r2SCAN+U run on RbNiO2 (space group I-42d, no. 122) finished: cell volume per atom = 16.0 Å3/atom
r2SCAN+U run on SrFe2O4 (space group P2/c, no. 13) finished: cell volume per atom = 13.2 Å3/atom; vs expt.: SrFe2O4 (P21/c): volume 14.32 Å³/atom (diffraction)
r2SCAN+U run on V2ReBr8 (space group C2/m, no. 12) finished: maximum atomic magnetic moment μ_max = 2.51 μ_B, saturation magnetization = 0.00 T, FM stabilisation energy against the most favourable competing order = -30 meV per magnetic atom
DFT (PBEsol) run on LaCo4Tl4 (space group I4/m, no. 87) (remark: the magnetic order is undecided) finished: maximum atomic magnetic moment μ_max = 1.41 μ_B, saturation magnetization = 0.00 T, absolute value of the spin polarization at E_F = 0.0 %, FM stabilisation energy against the most favourable competing order = -1 meV per magnetic atom
DFT (r2SCAN) run on boric oxide (space group P61, no. 169) finished: crystallographic density D_x = 3.22 g cm⁻³, energy relative to competing phases = 86 meV per atom, cohesive energy = 6.64 eV per atom; vs expt.: B2O3 (amorphous): density 1812 kg/m³ (298 K); B2O3 (phase not stated): cohesive energy 754.43 kcal/mol, or 6.5431 eV per atom (single crystal, atomization enthalpy at 298.15 K)
DFT (r2SCAN) run on Rb3Al2(PO4)3 (space group Cmc21, no. 36) finished: ε_∞ (r2SCAN) = 2.25
r2SCAN+U run on CsFeF6 (space group R-3) finished: crystallographic density D_x = 3.77 g cm⁻³, energy relative to competing phases = -73 meV per atom
rev-vdW-DF2 run on tetrafluorosilane (space group I-42m, no. 121) finished: crystallographic density D_x = 2.31 g cm⁻³; vs expt.: SiF4 (cubic, I-43m): density 2.12 g/cm³
DFT (PBE) run on LiTi2Cl6 (space group Fdd2, no. 43) finished: magnetization M = 0.33 μB/atom
RPBE run on Na3InThO5 (space group Cm, no. 8), compare: mixture finished: V_0 (RPBE) = 14.81 Å3/atom, RPBE enthalpy of formation ΔH_f at 0 K = -2.031 eV per atom
DFT (r2SCAN) run on LaMnGa (space group P-62m, no. 189) finished: cell volume per atom = 23.5 Å3/atom
r2SCAN+rVV10 run on BiMnTe2I (space group R3m, no. 160) finished: heat of formation = -0.47 eV per atom
DFT (r2SCAN) run on TaFeGe (space group P4/nmm) finished: magnetization M = 0.00 μB/atom
r2SCAN+U run on Co4Al2O9 (space group P-3c1) finished: heat of formation = -1.90 eV per atom
DFT (r2SCAN) run on RbKAgAs (space group Ama2, no. 40) finished: ε_∞ (r2SCAN) = 6.10
DFT (r2SCAN) run on potassium iodide (space group Pm-3m, no. 221) finished: crystallographic density D_x = 3.48 g cm⁻³, energy relative to competing phases = 60 meV per atom, cohesive energy = 2.70 eV per atom; vs expt.: KI (Fm-3m): cohesive energy 122 kcal/mol; KI (phase not stated): density 3.153 g/cm³ (single crystal, 160 K)
r2SCAN+rVV10 run on molybdenum(IV) sulfide (space group C2/m, no. 12) finished: magnetization M = 0.00 μB/atom
r2SCAN+rVV10 run on AgSnSbSe3 (space group P3m1, no. 156) finished: magnetization M = 0.00 μB/atom
hybrid DFT (HSE06) run on H6Si2O (space group P21, no. 4) finished: computed energy gap = 6.41 eV
an optimally tuned hybrid with spin-orbit coupling run on Ba2OSe (space group P4/nmm, no. 129) finished: computed energy gap = 3.79 eV
DFT (r2SCAN) run on KBa2Bi2O7 (space group I4mm, no. 107) finished: cell volume per atom = 16.9 Å3/atom
DFT (r2SCAN) run on CaSi(BO3)2 (space group R-3, no. 148) finished: computed energy gap = 6.73 eV
DFT (r2SCAN) run on barium lutetium tantalate (space group I4/mmm, no. 139) finished: cell volume per atom = 14.8 Å3/atom
DFT (PBE) run on Li3CoH6 (space group R-3, no. 148) finished: cell volume per atom = 7.7 Å3/atom